Computed values

Ca2PtO4 [No. 65] | HSE06 hybrid DFT | lattice parameter a 6.798 Å | lattice parameter b 9.207 Å | c 3.212 Å
Ti3NbRu3Co [No. 38] | DFT (PBEsol) | lattice parameter a 3.051 Å | lattice parameter b 8.635 Å | c 8.612 Å
TaNbInC [No. 187] | r2SCAN meta-GGA | lattice parameter a 3.168 Å | c 14.44 Å
MgVO2 [No. 141], Sr-for-Mg substitution (Sr_Mg), 1 in every 8 substituted | r2SCAN meta-GGA | lattice parameter a 6.131 Å | c 8.597 Å | ⟨d⟩ from the doped site to its 6 NNs 2.300 Å | change in cell volume per atom 5.190 %
Cr3Si-type V3As, Ti-for-vanadium substitution (Ti_V), 1 in every 24 substituted | r2SCAN meta-GGA | lattice parameter a 4.717 Å | ⟨d⟩ from the doped site to its 14 NNs 2.757 Å | change in cell volume per atom 0.828 %
Ag3VTe4 [No. 215], Pt-for-Ag substitution (Pt_Ag), 1 in every 12 substituted | r2SCAN meta-GGA | lattice parameter a 6.374 Å | ⟨d⟩ from the doped site to its 4 NNs 2.599 Å | change in cell volume per atom -1.617 %
ZrNiCuAl [No. 187] | r2SCAN meta-GGA | lattice parameter a 4.143 Å | c 8.004 Å | density ρ 6.713 g cm⁻³ | ⟨d_NN⟩ 2.523 Å | minimum nearest-neighbour distance 2.459 Å
Mg3Y3RhAgZn [No. 174] | r2SCAN meta-GGA | lattice parameter a 7.764 Å | c 3.848 Å | density ρ 5.090 g cm⁻³ | ⟨d_NN⟩ 2.829 Å | mean separation ⟨d⟩ between zinc and its 6 closest neighbors 2.727 Å
Ba2Mg3Si4 [No. 2], As-for-Si substitution (As_Si) (site 2 of 4), 1 in every 16 substituted | r2SCAN meta-GGA | lattice parameter a 4.591 Å | lattice parameter b 6.574 Å | c 15.64 Å | ⟨d⟩ from the doped site to its 5 NNs 2.780 Å | change in cell volume per atom 1.121 %
ditantalum silicide [No. 140], Pd-for-Si substitution (Pd_Si), 1 in every 8 substituted | r2SCAN meta-GGA | lattice parameter a 6.210 Å | c 5.039 Å | ⟨d⟩ from the doped site to its 10 NNs 2.644 Å | change in cell volume per atom 1.154 %
La2YSb2 [No. 127] | r2SCAN meta-GGA | lattice parameter a 8.472 Å | c 4.440 Å | density ρ 6.359 g cm⁻³ | ⟨d_NN⟩ 3.211 Å | mean separation ⟨d⟩ between antimony and its 9 closest neighbors 3.355 Å
SrRhSn [No. 129] | r2SCAN meta-GGA | lattice parameter a 4.543 Å | c 7.512 Å
HfZrC [No. 156] | r2SCAN meta-GGA | lattice parameter a 3.302 Å | c 5.383 Å
Ga2Al4N3As3 [No. 156], Hg-for-Al substitution (Hg_Al) (next to 4 As), 1 in every 12 substituted | r2SCAN meta-GGA | lattice parameter a 3.534 Å | c 18.02 Å | ⟨d⟩ from the doped site to its 4 NNs 2.535 Å | change in cell volume per atom 0.211 %
B1 neptunium monosulfide | DFT (PBEsol) | lattice parameter a 5.418 Å | density ρ 11.24 g cm⁻³ | ⟨d_NN⟩ 2.709 Å | minimum nearest-neighbour distance 2.709 Å [experiment: a = 5.527 Å (300 K)]
zircon scandium vanadate | r2SCAN meta-GGA | lattice parameter a 6.780 Å | c 6.117 Å [experiment: a = 6.8, c = 6.153 Å (powder X-ray diffraction)]
Ba3Mg4Zn4 [I-42m], K substituting for Ba, 1 in 9 | r2SCAN meta-GGA | lattice parameter a 8.650 Å | c 8.618 Å | ⟨d⟩ from the doped site to its 8 NNs 3.574 Å | change in cell volume per atom 0.299 %
Cs2OsO2F4 [No. 139], N-for-O substitution (N_O), 1 in every 8 substituted | r2SCAN meta-GGA | lattice parameter a 6.516 Å | c 8.847 Å | d_avg (doped site to nearest atom) 1.719 Å | change in cell volume per atom 0.699 %
B2 NiMn [Pm-3m], W substituting for Mn, 12.5% W | r2SCAN meta-GGA | lattice parameter a 2.931 Å | ⟨d⟩ from the doped site to its 8 NNs 2.526 Å | change in cell volume per atom 1.192 %
FeIr5 [No. 123], Mn-for-Fe substitution (Mn_Fe), 1 in every 8 substituted | DFT (PBEsol) | lattice parameter a 2.696 Å | c 11.19 Å | ⟨d⟩ from the doped site to its 12 NNs 2.619 Å | change in cell volume per atom 0.047 %
RhNiSi2 [No. 99] | r2SCAN meta-GGA | lattice parameter a 3.180 Å | c 4.904 Å
rutile ruthenium dioxide | r2SCAN meta-GGA | lattice parameter a 4.480 Å | c 3.107 Å | density ρ 7.088 g cm⁻³ | ⟨d_NN⟩ 1.934 Å | minimum nearest-neighbour distance 1.934 Å [experiment: a = 4.51, c = 3.11 Å (tetragonal), density = 6970 kg/m³ (tetragonal, 298 K)]
ordered GaP0.2As0.6Sb0.2 [No. 160], Te-for-As substitution (Te_As) (site 1 of 3), 1 in every 12 substituted | r2SCAN meta-GGA | lattice parameter a 4.085 Å | c 49.69 Å | ⟨d⟩ from the doped site to its 4 NNs 2.698 Å | change in cell volume per atom 2.245 %
Ag2HgSnSe2Te2 [No. 42], Cd-for-Hg substitution (Cd_Hg), 1 in every 4 substituted | r2SCAN meta-GGA | lattice parameter a 8.745 Å | lattice parameter b 8.992 Å | c 12.62 Å | ⟨d⟩ from the doped site to its 4 NNs 2.780 Å | change in cell volume per atom -0.117 %